A (110)-oriented surface of NaCl-type tin monoselenide (6.4 Å film) was studied in r2SCAN (remark: doubtful: it includes the strain energy of another functional's geometry), where its specific surface energy equals 0.50 J m⁻². Within PBEsol, a (001)-oriented surface of orthorhombic chromium monoboride (8.7 Å film) (remark: doubtful) is found to have an electron work function of 4.68 eV. In experiments on CrB (Cmcm), the work function is 3 eV (thermionic emission). A (100)-oriented surface of rutile (titania) (6.9 Å film) was studied in r2SCAN (remark: doubtful: it includes the strain energy of another functional's geometry), where its specific surface energy equals 1.06 J m⁻². In the lab, TiO2 (rutile, P42/mnm) shows a mean surface energy of 2.2 J/m² (calorimetry). A (112̄0)-oriented surface of trigonal Hg₃STe₂ (No. 156) (8.9 Å film) was studied in PBEsol (remark: doubtful: the cells may differ in a second way, such as a distortion that only some of them made, so their differences needn't come from the stated change), where its electron affinity (EA) equals 4.42 eV. hexagonal Sn₃Ge₃P₇N (No. 174) was studied in revPBE, where its density of electronic states g(E) within roughly 0.4 eV on either side of the Fermi level equals 0.087 states/eV per atom. Within rigid-ion Morse (force field), orthorhombic BaSnO₃ (barium tin oxide) (No. 74) is found to have a volume per atom of 14.0 A^3/atom. In the lab, BaSnO3 (Pm-3m) shows a volume of 13.87 Å³/atom (diffraction). Within r2SCAN, Ge incorporated on the Sb sublattice in rhombohedral strontium hafnium antimonide SrHfSb₂ (No. 166) (1 in 14) is found to have a substitutional energy of 0.88 eV. cadmium germanium phosphide chalcopyrite was studied in PBEsol, where its volume per atom equals 22.2 A^3/atom. Experimentally, it has a volume of 22.15 Å³/atom (diffraction).